anduoite (ruthenium diarsenide), (100) surface plane, 8.1 Å film / PET-MAD-S 1.6 (machine-learned potential) / surface energy 2.10 J m-2
NaBiSn2O6 (R3) / MACE-MPA-0 (machine-learned potential) / heat of formation -1.69 eV atom⁻¹
sinoite (disilicon dinitride oxide), (010) surface plane, 8.3 Å film / DFT-PBEsol / ionization potential (IP) 6.58 eV
La4 N1 P3 (Pm-3m) / DFT-PBE (remark: doubtful: the cell and its end members may not have kept one structure) / energy of mixing ΔE_mix (reference states: LaN and LaP, both in space group Fm-3m) 177.5 meV per atom
rock-salt scandium nitride / DFT (LDA) / volume 10.8 A^3/atom [experimental value: volume = 10.94 Å³/atom (diffraction)]
Cl4 Fe1 Ni1 (C2/m), two-dimensional structure, 1 layer / DFT (LDA) / maximum site-projected spin moment 3.540 μB
Al1 As3 In2(100) (Imm2), 4.2 Å film / PBE+D3(BJ) / electron affinity (EA) 3.58 eV
tungsten tetraboride (Immm), point defect V_{B}^{0}, 40-atom cell, W-rich / DFT-PBEsol / E_form 2.21 eV